Calculations on monoclinic AlInLi2S2Se2 [C2] with r2SCAN+D3(BJ) yield a theoretical E_gap of 3.1 eV.
With HSE06, we obtain for monoclinic Ca2Ge3O8 [C2/m] a theoretical E_gap of 5.1 eV.
With r²SCAN, we obtain for triclinic Mo8NbW [P-1] (on the lattice of Mo8CrW) a theoretical E_gap of 0.0 eV.
With LDA, we obtain for monoclinic AlInTe3 [C2/m] a theoretical E_gap of 0.2 eV.
Measurements on Ca2CdP2 (Cmc21) find an optical gap of 1.98 eV (at an unstated temperature, by optical measurements). With r2SCANh, we obtain for trigonal Ca2CdP2 [P3m1] a theoretical E_gap of 1.7 eV.
Calculations on orthorhombic GaInLu2N4 [Amm2] with r²SCAN yield a theoretical E_gap of 1.2 eV.
Calculations on cubic HgMg3S4 [P-43m] (+2% biaxial strain in the (110) plane) with HSE06 yield a theoretical E_gap of 2.8 eV.
Calculations on tetragonal GeIn2Te [I-42d] (-1.6% biaxial strain in the (001) plane) with HSE06 yield a theoretical E_gap of 0.5 eV.
With WC, we obtain for monoclinic Ag3Hg2 [C2/m] a theoretical E_gap of 0.0 eV.
With HSE06+D3(BJ), we obtain for trigonal Hf3S6Se4Zr2 [P3m1] a theoretical E_gap of 0.7 eV.
Experiment gives unstrained HfO2 (phase not stated) a band gap of 6.07 eV. Calculations on HfO2 [Pca21] (-1.5% uniaxial strain along [001]) with GW (G0W0 from r2SCAN) yield a theoretical E_gap of 6.2 eV.
With HSE06, we obtain for monoclinic AlCu2Ti [P2/m] a theoretical E_gap of 0.0 eV.